Formula	Symmetry	System	Functional	Remark	Result	experiment
L12 PdNi3 (111) surface	-	4.2-Å-thick slab	GGA-PBE	-	surface energy 1.68 J/m²	-
sodium iron arsenide (100) surface	P4/nmm	9.7-Å-thick slab	GGA-PBEsol	doubtful	workfunction 3.46 eV	NaFeAs (P4/nmm): work function 2.45 eV (on the (001) face, by laser photoemission, on a cleaved crystal)
Ni2Pd3Co (100) surface	C2/m	19.2-Å-thick slab	LDA	-	average nearest-neighbor distance 2.520 Å; extent of the slab's atomic coordinates along the surface normal 17.26 Å; separation of the closest pair of atoms 2.447 Å	-
TiVSi4	Amm2	-	GGA-PBE	-	formation enthalpy -0.42 eV atom⁻¹	-
TiZrSiGe	Pm	aluminum on the silicon site (next to 2 Ge, 4 Ti and 3 Zr), doped with 25% aluminum	GGA-PBE	-	electronic density of states near the Fermi level (within about 0.4 eV) 0.417 states/eV per atom	-
Hg2Cd3SeTe4	I-4m2	-	Stillinger-Weber (force field)	-	elastic stiffness constant C44 22.40 GPa; ν (Hill average) 0.313; polycrystalline longitudinal sound velocity 3.210 km s⁻¹; S-wave velocity of the polycrystalline material 1.675 km s⁻¹; θ_D from the mean sound velocity 174.8 K	-
CuAl2-type Ta2Ni	I4/mcm	(101) surface, 7.7 Å film	PET-OMat-S (machine-learned potential)	-	surface energy 2.65 J/m²	-
iridium dioxide	-	(001)-oriented film, approximately 10 Å thick, with Si on the outermost Ir sites	GGA-PBE	-	workfunction 6.69 eV	-
PdPtGe2 (100) surface	Pmn21	7.4-Å-thick slab	GGA-PBE	-	average nearest-neighbor distance 2.494 Å; extent of the slab's atomic coordinates along the surface normal 5.637 Å; separation of the closest pair of atoms 2.457 Å	-
ordered Ge0.5Si0.5O2	C2	nitrogen on the oxygen site (site 2 of 5), doped with 12.5% nitrogen	GGA-PBE	-	lattice parameter along the a axis 7.105 Å; lattice parameter b 7.899 Å; c 7.143 Å; average of the 2 shortest interatomic distances from the doping site 1.714 Å; atomic volume change ΔΩ/Ω_0 0.007 %	-
silver indium telluride chalcopyrite (110) surface	-	9.0-Å-thick slab	LDA	-	surface energy 0.38 J/m²	-
In2AlGaSe2Te2	Pm	-	PBE+D3(BJ)	doubtful: the gap is so narrow that the bands may be inverted	hole effective mass (harmonic mean over directions) 0.104 mₑ	-
TaWMo2Si8	Pmmm	neutral Si vacancy (next to 4 Mo, 5 Si and 1 Ta), 24-atom cell, from the pure elements	r2SCAN+rVV10	doubtful: it includes the strain energy of another functional's geometry	formation energy E_f 3.04 eV	-
Li2AgSn	Fm-3m	neutral Li-on-Sn antisite, 32-atom cell	r²SCAN	-	electronic density of states near the Fermi level (within about 0.4 eV) 0.309 states/eV per atom	-
AsPTe3	-	2D slab	LDA	-	conduction band minimum below the vacuum level 4.09 eV	-
NbWMo2S8	Pmm2	-	rev-vdW-DF2	-	lattice parameter along the a axis 3.211 Å; lattice parameter b 12.16 Å; c 5.564 Å	-
thallous oxide	R-3m	2D slab, 1-layer	LDA	-	VBM depth below vacuum 5.10 eV	-
GaIn2P3 (010) surface	Imm2	12.1-Å-thick slab	HSE06@PBE	-	VBM depth below vacuum 5.48 eV	-
ordered Hf0.6Zr0.4N	C2/m	-	LDA (VWN)	-	electronic density of states near the Fermi level (within about 0.4 eV) 0.311 states/eV per atom	-
cerium(IV) oxide (001) surface	I41/amd	5.9-Å-thick slab	GGA-PBEsol	doubtful: it includes the strain energy of another functional's geometry	surface energy 0.84 J/m²	CeO2 (Fm-3m): mean surface energy 1.16 J/m² (surface enthalpy, anhydrous surface, averaged over facets, calorimetry on nanoparticles)
Nb2CN (110) surface	P4/mmm	4.4-Å-thick slab	GGA-PBEsol	-	average nearest-neighbor distance 2.162 Å; extent of the slab's atomic coordinates along the surface normal 2.430 Å; separation of the closest pair of atoms 2.118 Å	-
scheelite-type SrMoO4	I41/a	(001) surface, 6.1 Å film	PET-OMat-S (machine-learned potential)	-	surface energy 0.35 J/m²	-
As2Si3O9	P63/m	neutral oxygen-site vacancy (next to 1 As and 1 Si), 28 atoms per supercell, pure elements as reference	LDA	doubtful: it includes the strain energy of another functional's geometry	formation energy E_f 4.42 eV	-
MnP-type platinum silicide (010) surface	-	9.1-Å-thick slab	GGA-PBE	-	workfunction 4.97 eV	PtSi (Pnma): work function 5.4 eV (approximate mid-value of reported values)